DFT results

Within HSE06, tetragonal Ga2MgSe4 (P-42m, #111) is found to have a calculated band gap of 2.22 eV. When Ga2MgSe4 (defect chalcopyrite-like, tetragonal, I-4) is measured, the band gap is 2.96 eV (powder, 300 K, UV-Vis-NIR diffuse reflectance).
Within PBEsol, Ca3CuAl3Si2 (P-62m) is found to have a phonon-limited resistivity at 300 K of 44.6 μΩ cm.
Within r2SCAN+rVV10, Ba2Co2Zn (R-3m) is found to have a density of states within about 0.2 eV of the Fermi level of 0.495 states/eV per atom, a spin polarisation near the Fermi level of 33.62 % and a largest spin moment on one atom of 1.716 μB.
monoclinic AlLaNi (C2/m, #12) was studied in MACE-MPA-0 (machine-learned potential), where its lowest optical phonon at the zone centre (negative if imaginary) equals 64.23 cm⁻¹.
Within LC-ωPBE+SOC, RbNa2TaSe4 (I-42m) (at 8 GPa) is found to have a calculated smallest direct gap of 7.195 eV.
cubic BeCaGe (F-43m, #216) was studied in AM05, where its calculated band gap equals 0.68 eV.
NaInTe2 (P-3m1) was studied in r²SCAN, where its hole mass (harmonic mean over directions) equals 0.413 m_e.
Within PBEsol, cubic CuPdScZn (F-43m, #216) is found to have a density of states within about 0.2 eV of the Fermi level of 0.523 states/eV per atom, a mean Fermi velocity of 6.054 10⁵ m/s, a shear modulus (Hill average) of 29.95 GPa, a Young's modulus (Hill average) of 83.24 GPa, an elastic constant C11 of 144.1 GPa and an elastic constant C12 of 116.7 GPa.